Simulation summary

Compound  Space group  Case  Functional  Computed lowest direct bandgap [eV]  observed
Ca2SnO4  Pbam  -1% uniaxial strain along [001]  HSE06@PBE  4.383  unstrained Ca2SnO4 (Pbam): band gap = 5.05 eV
Hf2LaKO6  Amm2  under 8 GPa pressure, initially orthorhombic Amm2  PBEsol  3.611  -
LiOH  P4/nmm  -1.5% uniaxial strain along [100]  HSE06@PBE  6.168  -
InY3N4  R-3m  -  r2SCAN  1.860  -
GaSc3YN5  Cm  in the YSc3InN5 lattice  PBE  1.240  -
SnCdO2  P4mm  -  HSEsol  1.596  -
Ta2LuYO8  C2  (001) biaxial strain, ε = +2.4%  HSE06@PBE  6.267  -
HfTi3O8  Cm  +3.6% biaxial strain in the (001) plane  r2SCAN  2.907  -
epsilon-InSe  P-6m2  -2.4% biaxial strain in the (0001) plane  RPBE+D3  0.750  unstrained InSe (P-6m2): band gap = 1.31 eV (4 K, near-band-edge photoluminescence peak)
ordered Hf0.5Zr0.5O2  P21  -  PBE  4.221  -
CaMn2Sb2  P-3m1  -1.6% biaxial strain in the (0001) plane  BLYP  0.618  -
HfSSe  R3m  -  optB88-vdW  1.094  -
MnSO4 (manganese sulphate)  Cmcm  collinear AFM, moments changing sign from one (001) plane to the next  PBEsol  2.306  -
Ga3P2As  Imm2  -  PBEsol  0.912  -
tetragonal BaTiO3  P4mm  -1.2% uniaxial strain along [110]  GW (G₀W₀@PBE)  3.757  unstrained BaTiO3 (tetragonal, P4mm): smallest direct gap = 3.13 eV (single crystal, 298 K, from k^2 extrapolation, optical absorption edge)
K2SnO3  Pnma  +4.5% biaxial strain in the (100) plane, other dimensions held  PBEsol  2.153  -
wurtzite CdSe  P63mc  +3% uniaxial strain along [0001]  HSE06@PBE  1.324  unstrained CdSe (P63mc): band gap = 1.7 eV (300 K)
PbHfSrBaO6  Pmm2  -  PBE  1.545  -
ordered Sn0.5Si0.5O2  Cmmm  (001) biaxial strain, ε = -2%  GW (G₀W₀@PBEsol)  4.573  -
β-HGaO2  Pmn21  -  GW (G₀W₀@PBEsol)  5.498  HGaO2 (Pnma): band gap = 5.27 eV (film)
cubic yttrium(III) oxide  -  at p = 8 GPa  HSE06@PBE  6.045  Y2O3 (bixbyite, Ia-3) at ambient pressure: band gap = 5.5 eV
MgAl2TiO6  P4/mmm  -  SCAN  1.070  -
ordered In0.5Ga0.5Se  P-6m2  -  GW (G₀W₀@PBE)  1.221  -
VNb2TaO10  Amm2  (100) biaxial strain, ε = -1%  PBEsol  2.014  -
Mg6S3Te2Se  P31m  -  mBJ  3.159  -
ordered In0.75Ga0.25P  R3m  -  r2SCAN  0.897  In0.75Ga0.25P (P63mc): band gap = 1.6 eV (nanostructure, 10 K, photoluminescence assigned to band-to-band emission)
NaKH2Te2  Pm  -  HSE06@PBE  2.914  -
rhombohedral YOF  R-3m  started as C2/m  LDA  4.884  band gap = 7.2 eV (powder)
ordered CdS0.5Se0.5  P-4m2  -  HSE06  1.809  -
ordered Si0.75Ge0.25O2  Cmmm  -  GW (G₀W₀@PBE)  6.193  -
ordered SnS1.25Se0.75  -  sheet, -0.5% in-plane uniaxial strain perpendicular to the shortest lattice vector  PW91  1.032  -
Ga5C3N  P63mc  -  HSE06@PBE  1.361  -